Task: estimate the HSE06@PBE result for the (100) surface of GeSiO4 (Pmn21) (4.2 Å film).
Answer: calculated energy band gap 1.9 eV

Q: What does PBE give for a (100)-oriented surface of SrI<sub>2</sub> (Pnma) (slab thickness = 6.3 Å)?
A: The average nearest-neighbor distance is 3.326 Å, the film thickness measured between the outermost atomic centers is 3.499 Å and the shortest interatomic contact is 3.326 Å.

Task: estimate the PBE result for KNdO2 (R-3m).
Answer: average volume per atom 18 Å^3/atom

Q: What does WC give for a (11-20)-oriented surface of Pb<sub>2</sub>SnS<sub>2</sub>Se (P3m1) (slab thickness = 6.4 Å)?
A: The E<sub>vac</sub> − E<sub>CBM</sub> is 3.8 eV.

Q: What does HSE06@PBE give for a sheet of InGaSe<sub>2</sub> (P6<sub>3</sub>mc) (number of layers: 1)?
A: The calculated E<sub>g</sub> (direct) is 2.420 eV.

Q: What does PBEsol give for a (110)-oriented surface of LiRhAl<sub>2</sub> (Fm-3m) (slab thickness = 10.6 Å)?
A: The average DOS within approximately ±0.2 eV of the Fermi level is 0.419 states/eV per atom.

Task: estimate the PBEsol result for a (11-20)-oriented surface of MgZn<sub>4</sub>S<sub>5</sub> (R3m) (slab thickness = 7.8 Å).
Answer: valence band maximum below the vacuum level 6.2 eV

Task: estimate the MACE-MPA-0 (machine-learned potential) result for a neutral O monovacancy (next to 3 Sn) in Zn<sub>2</sub>Sn<sub>3</sub>O<sub>8</sub> (P6<sub>3</sub>mc) (26-atom simulation cell, with respect to the elemental phases).
Answer: E<sub>form</sub> 4.1 eV

In the lab, LaFe4P12 (Im-3) shows a = 7.832 Å (powder).
Task: estimate the PBEsol result for filled skutterudite LaFe<sub>4</sub>P<sub>12</sub>.
Answer: a 7.763 Å

Q: What does PET-OMat-S (machine-learned potential) give for L12 Pd<sub>3</sub>Pt (Pm-3m)?
A: The mixing energy relative to Pt and Pd in the Fm-3m structure is -35.18 meV atom⁻¹.

Task: estimate the vdW-DF-C09 result for a (10-10)-oriented surface of HfZr<sub>2</sub>N<sub>3</sub> (P-3m1) (slab thickness = 11.1 Å).
Answer: E<sub>vac</sub> − E<sub>F</sub> 3.4 eV

Q: What does PBEsol give for InAlNSb (R3m)?
A: The average DOS within approximately ±0.4 eV of the Fermi level is 0.237 states/eV per atom.

Q: What does PBEsol give for VC (Immm)?
A: The average DOS within approximately ±0.4 eV of the Fermi level is 0.542 states/eV per atom, the polarization-averaged intraband plasma energy is 6.247 eV and the ρ × λ (directional average) is 6.286 10⁻¹⁶ Ω m².

Q: What does PBE give for Cd2MgZnTe4 (I-4)?
A: The isotropic aggregate V<sub>P</sub> is 3.350 km s⁻¹, the polycrystalline transverse sound velocity is 1.714 km s⁻¹ and the Debye temperature from elastic constants is 176.4 K.

Task: estimate the r2SCAN result for the (110) surface of BaPbSO6 (F-43m) (5.9 Å film) (remark: doubtful: the cells may differ in a second way, such as a distortion that only some of them made, so their differences needn't come from the stated change).
Answer: E<sub>vac</sub> − E<sub>F</sub> 4.2 eV

Task: estimate the PET-OMat-S+D3(BJ) (machine-learned potential) result for the (100) surface of Ga2Al3P2As3 (Imm2) (5.9 Å film).
Answer: surface energy σ 1.0 J/m^2

Task: estimate the PBE result for a (010)-oriented surface of PtPdGeSi (P2<sub>1</sub>/m) (slab thickness = 5.4 Å).
Answer: surface energy σ 1.2 J/m^2

Q: What does PBEsol give for a (11-20)-oriented surface of Ag<sub>2</sub>GaSn (P-6m2) (slab thickness = 6.5 Å) (remark: doubtful: it includes the strain energy of another functional's geometry)?
A: The surface energy σ is 0.6 J/m^2.

Task: estimate the PBE+D3(BJ) result for the (100) surface of In5P3As2 (I-4m2) (6.3 Å film) (remark: doubtful: it includes the strain energy of another functional's geometry).
Answer: surface energy σ 0.8 J/m^2

Task: estimate the PBE result for the (11-20) surface of SrSnSe2 (R-3m) (4.4 Å film).
Answer: calculated energy band gap 2.1 eV

Q: What does PBE+D3 give for a sheet of In<sub>2</sub>SeS (P-3m1) (2-layer slab)?
A: The valence band maximum below the vacuum level is 5.7 eV.

Q: What does PBEsol give for ZrHf<sub>3</sub>O<sub>8</sub> (P-4m2)?
A: The calculated widest band gap in the vicinity of the Fermi level is 4.087 eV and the calculated electronic gap between occupied and empty levels is 4.087 eV.

Q: What does PW91 give for a sheet of VSnS<sub>4</sub> (C2/m) (2-layer slab)?
A: The E<sub>vac</sub> − E<sub>F</sub> is 6.0 eV.

Task: estimate the LDA result for Zr substituting for Hf (site 2 of 2) in Hf<sub>3</sub>Ti<sub>3</sub>O (Cm) (x_Zr = 16.7%).
Answer: average DOS within approximately ±0.4 eV of the Fermi level 0.903 states/eV per atom